Mg5S4Te (#166), neutral magnesium vacancy (VMg) (site 2 of 3), 30 atoms per supercell
functional: PBE
density of states within about 0.4 eV of the Fermi energy: 0.147 states/eV per atom

Sb2STe2 (#160), nanosheet, layer count 1
functional: PET-OMAD-S+D3(BJ) (machine-learned potential)
formation enthalpy: 0.0 eV/atom

Li4ZrTiSi2O10 (P4mm)
functional: rigid-ion Morse (force field)
remark: doubtful: it relaxed to a cell whose proportions differ from the given one's by over 8%
K_0: 170 GPa

(10-10)-oriented MgZnSe2 surface (#186), film thickness 7.2 Å
functional: PBE0@PBE
conduction band minimum below the vacuum level: 3.5 eV

SnPtS2Se2 (#6)
functional: optB88-vdW
calculated maximum bandgap in the neighbourhood of the Fermi energy: 0.314 eV
calculated energy gap between occupied and unoccupied states: 0.314 eV

HfZrGeTiO8 (#82), niobium substituting for hafnium (NbHf), 1/4 substitution
functional: PBEsol
length of lattice vector a: 4.901 Å
length of lattice vector c: 10.39 Å
mean dopant–neighbour distance over the 8 closest atoms: 2.157 Å
relative change in volume per atom: -0.477 %

GeTiO4 (#150)
functional: PBEsol
length of lattice vector a: 5.301 Å
length of lattice vector c: 9.566 Å
density ρ: 2.632 g/cm^3
average nearest-neighbor distance: 1.769 Å
average nearest-neighbor distance around Ge (CN = 4): 1.749 Å

In6Te7Se (C2/m), close pair
functional: rVV10
density of states within about 0.4 eV of the Fermi energy: 0.310 states/eV per atom
energy of the pair relative to the two isolated defects: -0.007 eV

(100)-oriented D023 zirconium trialuminide surface, film thickness 10.0 Å
functional: PBEsol
vacuum work function: 4.3 eV
observed: ZrAl3 (phase not stated): work function = 3.31 eV (1400 K, approximate)

CrSi2 (P6422), (0001) surface, 6.3 Å film
functional: PBEsol
vacuum work function: 4.3 eV
observed: CrSi2 (P6222): work function = 3.78 eV

NiAs-type CrTe (P63/mmc)
functional: HSE06
largest on-site spin moment: 3.999 μB
observed: ordered moment = 2.45 μB (NiAs type, for Cr)

Ca3NAs (Pnma), (001) surface, 13.3 Å film
functional: MACE-MPA-0 (machine-learned potential)
surface energy γ: 0.8 J/m^2

LuNiZnIn (#216)
functional: PET-OMat-S (machine-learned potential)
minimum optical phonon frequency ω_min at the Γ point (imaginary modes negative): 97.36 cm⁻¹

(100)-oriented AgBiSCl2 surface (#63), film thickness 6.0 Å
functional: PBE
conduction band minimum below the vacuum level: 4.4 eV

InCr3O4Cl4 (#42)
functional: rev-vdW-DF2
length of lattice vector a: 6.611 Å
length of lattice vector b: 7.770 Å
length of lattice vector c: 15.69 Å
density ρ: 3.927 g/cm^3
average nearest-neighbor distance: 2.120 Å
mean layer spacing: 7.845 Å

Fe2Ni (#139), neutral iron vacancy (VFe), 27 atoms per supercell
functional: PBE
average outward displacement of the defect's nearest neighbors: -0.036 Å
maximum host-atom displacement: 0.130 Å

GaAl2N3 (#8), neutral nitrogen vacancy (VN) (site 3 of 6), 36 atoms per supercell
functional: PBE
net μ_spin per cell: 0.999 μB
largest on-site spin moment: 0.045 μB

MoSi3C4 (#156), neutral carbon vacancy (VC) (site 1 of 4), 32-atom cell, chemical potentials of the pure elements
functional: PBEsol
formation energy: 0.7 eV

(100)-oriented W2FeB2 surface (#71), film thickness 6.3 Å
functional: PBE
remark: doubtful
vacuum work function: 4.7 eV

LaNiSi (I41md), Zn substituting for Ni, under -1.5% of biaxial strain in the (001) plane (on the ordered crystal's own axes), 1 in 10
functional: MACE-MPA-0 (machine-learned potential)
substitutional energy: 0.3 eV

GeAsSe (#52), nanosheet, layer count 1
functional: LDA
VBM depth below vacuum: 5.9 eV

skutterudite cobalt triantimonide, neutral antimony-on-cobalt antisite defect (SbCo), antimony-rich, 32 atoms/cell
functional: PBEsol
remark: doubtful
formation energy: 3.4 eV

ferrite (elemental iron), (001)-oriented surface, film thickness 9.9 Å
functional: PBEsol
net spin moment: 2.6 μB per atom

ZrTiS4 (#164), neutral zirconium vacancy (VZr), 24 atoms per supercell
functional: PBE+rVV10L
remark: doubtful: the moment doesn't fit the electron count, so bands are partly filled on this k-mesh
net μ_spin per cell: 2.198 μB
largest on-site spin moment: 0.227 μB

GeSb2SeTe3 (#160), nanosheet, layer count 1
functional: rev-vdW-DF2
remark: doubtful
conduction band minimum below the vacuum level: 5.0 eV

zinc monoselenide (ZnSe), (110) surface slab, thickness ≈ 12 Å
functional: HSE06@PBE
VBM depth below vacuum: 6.3 eV

AlNbTe4, nanosheet
functional: PBE
vacuum work function: 4.8 eV

SnF4 (I4/mmm), O substituting for F (1-fold site), under +0.8% of biaxial strain in the (001) plane, 5% O
functional: HSE06+D3(BJ)
remark: doubtful: differences from other cells or methods may come from unequal k-meshes, smearings or other settings
largest on-site spin moment: 0.783 μB

L12 PtNi3 (Pm-3m), (111) surface, 6.2 Å film
functional: MEAM (force field)
surface energy γ: 1.6 J/m^2

trigonal tellurium
functional: PBE+D3(BJ)
volume per atom: 32 Å^3/atom
observed: volume = 33.94 Å³/atom (diffraction)

HfSeTe (#156), nanosheet, layer count 1
functional: LDA
vacuum work function: 5.1 eV

NbSeSBr2 (#12)
functional: PBE+D3(BJ)
calculated E_g: 0.9 eV